CaPbTi2O6 (P4/mmm) was studied in SevenNet-l3i5 (machine-learned potential), where its volume equals 12.1 Å³ per atom.

Within PBE, Mn₂PBr (No. 156) (remark: not the ground state) is found to have an electronic density of states near the Fermi level (within about 0.2 eV) of 0.598 states/eV per atom, an average v_F of 2.180 10⁵ m/s, a degree of spin polarisation around E_F of -63.65 % and a maximum local spin moment of 3.755 Bohr magnetons.

A sheet of SnSSe (-1.2% uniaxial strain along a shortest lattice vector) was studied in HSE06@PBE (remark: doubtful), where its electron affinity (EA) equals 5.19 eV.

calcite-type ScBO3 (R-3c) was studied in PET-OMat-S (machine-learned potential), where its volume equals 10.3 Å³ per atom. Experimentally, it has a volume of 9.93 Å³/atom (diffraction).

Within r²SCAN+D3(BJ), HfZrS4 (C2/m) (C2/m order with 67% unlike pairs) is found to have an E_rel (reference: C2/m ordering, 33% unlike pairs) of 0.359 meV atom⁻¹.

InGa₃Se₄ (No. 156) (+2% biaxial strain in the (0001) plane) was studied in HSE06+D3(BJ), where its theoretical band-gap energy equals 0.92 eV.

Within PBE+D3(BJ), In₃GaP₄ (No. 25) (-1.5% biaxial strain in the (001) plane) is found to have a theoretical minimum direct band gap of 0.855 eV. In the lab, In0.75Ga0.25P (P63mc) shows a band gap of 1.6 eV (nanostructure, 10 K, photoluminescence assigned to band-to-band emission).

Within PBEsol, HfW (No. 221) (remark: without LO-TO splitting) is found to have a highest-frequency Γ mode without LO–TO splitting of 160 cm⁻¹.

InAl₃N₄ (No. 156) (on the lattice of GaAl3N4) was studied in PBE, where its lowest zone-centre optic mode frequency (negative when imaginary) equals 87.50 cm⁻¹ and its mean high-frequency relative permittivity equals 5.121.

GeBi₂Te₄ (No. 166) was studied in HSE06, where its theoretical band-gap energy equals 0.86 eV. In experiments on it, the band gap is 0.2 eV.

Within PBE, Ag₇In₃ (No. 156) (+1.6% uniaxial strain along [0001], other dimensions held) is found to have an electronic density of states near the Fermi level (within about 0.2 eV) of 0.345 states/eV per atom.

Si₃GeSn₂ (No. 44) (-1% biaxial strain in the (001) plane) was studied in LDA (remark: doubtful), where its electronic density of states near the Fermi level (within about 0.2 eV) equals 0.056 states/eV per atom.

Within MACE-MPA-0 (machine-learned potential), NaAgO (No. 160) is found to have a stiffness matrix element C44 of 21.96 GPa.

Within PBE, CdZnS₂ (No. 156) is found to have a hole effective mass (harmonic mean over directions) of 0.419 m_0.

Nb₄C₃Hf (No. 194) was studied in PET-OMat-S (machine-learned potential), where its stiffness matrix element C44 equals 44.23 GPa, its Voigt-Reuss-Hill Poisson ratio ν_VRH equals 0.341, its polycrystalline longitudinal sound velocity equals 5.772 km s⁻¹, its speed of sound (shear waves, polycrystal) equals 2.834 km s⁻¹ and its Debye temperature from elastic constants equals 393.9 K.

Within LAK, indium nitride (No. 216) is found to have a bulk modulus B of 125 GPa. As measured, InN (wurtzite, P63mc) has a bulk modulus of 125 GPa (X-ray diffraction).

monoclinic LiYO2 (P21/c) (-1.2% biaxial strain in the (001) plane) was studied in GLLB-SC, where its theoretical band-gap energy equals 7.72 eV.

Within PET-MAD-S 1.6 (machine-learned potential), ZrSeN₂S (No. 119) is found to have a heat of formation of -0.16 eV/atom.

BaSrTa₂O₆ (No. 38) (on the lattice of BaSrRu2O6) was studied in PBE (remark: doubtful), where its density of states at the Fermi level equals 0.302 states/eV per atom.

Within PBEsol, RhPtO₄ (No. 65) (+1.5% uniaxial strain along [010]) is found to have a longest Rh bond length in the first coordination shell of 1.980 Å and a strain averaged over the two transverse directions of -0.248 %.

Within r²SCAN+rVV10, Ca₂Bi₂Se₅ (No. 164) is found to have a m_e* of 0.24 m_0.

Within MS2, rock-salt mercury telluride (No. 225) is found to have a density of states at the Fermi level of 0.538 states/eV per atom and an average v_F of 8.765 10⁵ m/s.

baddeleyite-type titanium dioxide (-1% biaxial strain in the (010) plane) was studied in PBEsol, where its a-axis lattice constant equals 4.739 Å, its unit cell dimension b equals 4.907 Å, its cell parameter along the c axis equals 4.955 Å, its crystal density equals 4.675 g/cc, its mean nearest-neighbour distance equals 1.925 Å and its minimum distance from Ti to its nearest neighbors equals 1.886 Å. In the lab, unstrained TiO2 (akaogiite, P21/c) shows a density of 4.72 g/cm³.

InBAlN₃ (No. 4) (-3.6% uniaxial strain along [010], other dimensions held) was studied in HSE06@PBE, where its theoretical band-gap energy equals 3.58 eV.